Calculated properties

Formula & Symmetry & System & lab value & Theory & Result \\
\hline
C10H18Br2N4S2Sn & P-1 & at 2 GPa & - & DD-PBE0 & calculated minimum direct band gap 5.526 eV \\
Mg2 N4 Sb1 Tl1 & Pmn21, no. 31 & lattice fixed to that of Mg2InSbN4 & - & GW (G0W0@PBEsol) & calculated minimum direct band gap 1.514 eV \\
Ag2 Cl6 In1 Li1 & R3, no. 146 & - & - & HSE06 hybrid DFT & calculated minimum direct band gap 3.651 eV \\
Ca3WO6 & Fm-3m & at 3 GPa & - & vdW-DF & calculated minimum direct band gap 2.912 eV \\
orthorhombic-I ZrO2 & Pbca & +1.6% biaxial strain in the (001) plane & unstrained ZrO2 (monoclinic, P21/c): smallest direct gap 5.3 eV (electron energy loss spectroscopy) & r²SCANh & calculated minimum direct band gap 5.153 eV \\
Cs1 F1 I1 & I4/mmm, no. 139 & - & - & HSE06 hybrid DFT & calculated minimum direct band gap 3.169 eV; G_Hill 6.10 GPa; Young's modulus (Voigt–Reuss–Hill average) 16.40 GPa; elastic tensor component C11 23.14 GPa; elastic tensor component C12 8.98 GPa; elastic tensor component C13 14.06 GPa \\
Ge2 Se1 Sn2 Te3 & Pm, no. 6 & +0.8% uniaxial strain parallel to [010] & - & HSE06 hybrid DFT & calculated minimum direct band gap 0.870 eV \\
ordered Sn0.5Ge0.5O2 & I-4m2, no. 119 & - & - & evGW0@r²SCAN & calculated minimum direct band gap 4.591 eV \\